When unstrained LiGaO2 (Pna21) is measured, the volume is 10.75 Å³/atom (diffraction). DFT-PBEsol gives α-lithium gallate in R-3m (-1.5% uniaxial strain parallel to [0001]) a V/N of 8.8 A^3/atom.
PET-OMat-S+D3(BJ) (machine-learned potential) gives rhombohedral Sb2Se2Te in R3m (under biaxial strain of -2% in the (0001) plane) (remark: without LO-TO splitting) a highest optical phonon frequency at Γ of 200 cm-1.
rev-vdW-DF2 gives In2ClI in Amm2 (+0.75% uniaxial strain along [010]) a distance from iodine to the furthest atom in its first coordination sphere of 3.328 Å and an average Poisson strain of -0.288 %.
PET-OMat-S (machine-learned potential) gives tetragonal GeSc2Se2Te2 in I-4m2 a V/N of 26.9 A^3/atom.
DFT-PBEsol gives orthorhombic MnFeNi2 in Pmmm a distance from manganese to the furthest atom in its first coordination sphere of 2.495 Å.
PBE+D3(BJ) predicts that trigonal InBAl2P4 in P3m1 has a calculated energy band gap of 0.00 eV.
PET-MAD-S 1.6+D3(BJ) (machine-learned potential) gives orthorhombic MgZn4SSe4 in Imm2 an isotropic shear modulus μ (Hill approximation) of 27.93 GPa and a VRH Young's modulus of 72.98 GPa.
PET-OMat-S (machine-learned potential) gives orthorhombic W4Mo3 in Fmmm (under biaxial strain of -0.5% in the (001) plane) a V/N of 15.9 A^3/atom.
CHGNet 0.3.0 (machine-learned potential) predicts that tetragonal NaLi2CuTiSe4 in P-42m (under 2 GPa pressure) has a V/N of 23.4 A^3/atom.
When unstrained ZnO (P63mc) is measured, the band gap is 3.3 eV (298 K). HSE06@PBE predicts that tetragonal zinc oxide in P42/mnm (uniaxial ε_[001] = +2%, ε⊥ = 0) has a calculated direct band gap of 2.469 eV.
In the lab, unstrained Cu3SbS4 (I-42m) shows a volume of 19.49 Å³/atom (diffraction). DFT-r2SCAN gives famatinite Cu3SbS4 in I-42m (under biaxial strain of +2% in the (001) plane) a V/N of 19.6 A^3/atom.
MACE-MPA-0 (machine-learned potential) predicts that tetragonal Fe2CoPd in P4/mmm (+1.6% uniaxial strain parallel to [100]) has a V/N of 13.0 A^3/atom.
GLLB-SC predicts that Ba2SrTi3O9 in P4/mmm has a calculated energy band gap of 3.76 eV.
DFT-r2SCAN predicts that tetragonal TaWAl6 in P4/mmm has a density of states within about 0.2 eV of the Fermi energy of 0.399 states/eV per atom.
PET-OMat-S (machine-learned potential) gives rhombohedral ScNbC2 in R-3m a heat of formation of -0.62 eV per atom.
Experimentally, Ni2In3 (P-3m1) has a volume of 17.65 Å³/atom (diffraction). DFT (LDA) gives trigonal Ni2In3 in P-3m1 a V/N of 16.9 A^3/atom.
PET-OMat-S (machine-learned potential) gives tetragonal Pb2SnTiO6 in P4mm (under biaxial strain of -4.5% in the (001) plane) a V/N of 14.8 A^3/atom.
DFT-r2SCAN predicts that HfTiMo2 in P2/m (at 3 GPa) has a V/N of 16.7 A^3/atom.
DFT-PBEsol gives Sr3Zr2O7 in I4/mmm a ρ of 5.215 g/cm3, an average nearest-neighbor distance ⟨dNN⟩ of 2.191 Å, a lattice constant a of 4.125 Å, a cell length c of 20.85 Å and a mean bond length between the Zr site and its 6 nearest neighbours of 2.069 Å.
DFT-PBEsol predicts that rhombohedral HfSi4C5 in R3m (at the lattice parameters of TiSi4C5) has a calculated energy band gap of 1.13 eV.
Experimentally, SrTiO3 (Pm-3m) has a Debye temperature of 433 K (oxygen-deficient, n-type). Experimentally, unstrained SrTiO3 (Pm-3m) has a Poisson's ratio of 0.236. Experimentally, unstrained SrTiO3 (perovskite structure, Pm-3m) has a longitudinal speed of sound of 8.03 km/s (polycrystal) and a transverse speed of sound of 4.78 km/s (polycrystal). DFT-r2SCAN gives cubic strontium titanate in Pm-3m (at the lattice parameters of SrFeO3) a ν (Hill average) of 0.256, a speed of sound (longitudinal, polycrystalline) of 9.031 km/s, a polycrystalline transverse sound velocity of 5.173 km/s and a Debye temperature derived from elastic moduli of 763.0 K.
DFT-PBE gives an isolated sheet of antimony telluride an ionisation energy of 4.94 eV.
PBE+rVV10L predicts that monoclinic SnCdO2 in P21/m (at the lattice parameters of SnZnO2) (remark: doubtful: the gap is so narrow that the bands may be crossed or inverted) has a calculated direct band gap of 0.993 eV.
DFT-PBEsol gives a sheet of TiSSe a conduction-band effective mass of 0.65 m_0.
DFT-PBE gives tetragonal SrCaCu2Se4 in P4/mmm ((100) in-plane biaxial strain of -2.25%, no out-of-plane cell relaxation) an average nearest-neighbor distance ⟨dNN⟩ of 2.611 Å, a shortest Ca–neighbor distance in the first coordination shell of 3.053 Å and a distance from calcium to the furthest atom in its first coordination sphere of 3.110 Å.
DFT-PBEsol predicts that cubic MnMg in Pm-3m (remark: not the ground state; doubtful) has an average nearest-neighbor distance ⟨dNN⟩ of 2.752 Å and a mean bond length between the Mg site and its 8 nearest neighbours of 2.752 Å.
SevenNet-0 (machine-learned potential) gives Ga5AlPAs5 in P3m1 (+1.5% uniaxial strain along [1-100]) a strain-induced change in total energy of 1.232 meV per atom and a uniaxial stress σ (positive in tension) of 1.136 GPa.
Measurements on AgGaS2 (I-42d) find a band gap of 2.7 eV. PBEsol+D3(BJ) gives tetragonal silver gallium sulfide a calculated energy band gap of 0.92 eV.
Experiment gives unstrained BiOBr (P4/nmm) a band gap of 2.6 eV (approximate value). HSEsol predicts that orthorhombic bismuth oxybromide in Pnma (under biaxial strain of +2.25% in the (001) plane) has a calculated energy band gap of 3.62 eV.
DFT-PBEsol predicts that M'-YTaO4 in P2/c (-0.5% biaxial strain in the (100) plane) has a harmonic mean of the directional hole effective masses of 1.820 m_0, a strain-induced change in total energy of 0.671 meV per atom and an average in-plane stress (tensile positive) of -1.394 GPa.
rev-vdW-DF2 predicts that trigonal Pb2SbAsTe5 in P3m1 has a heat of formation of -0.19 eV per atom.
DFT (LDA) predicts that monoclinic HfNbV2O8 in P2/m (under biaxial strain of +4.5% in the (001) plane) has a density of states within about 0.4 eV of the Fermi energy of 0.554 states/eV per atom, a spin polarization near the Fermi level of 87.28 %, a largest local spin magnetic moment μ_spin of 1.353 μ_B, a strain-induced change in total energy of 36.48 meV per atom and an average in-plane stress (tensile positive) of 13.02 GPa.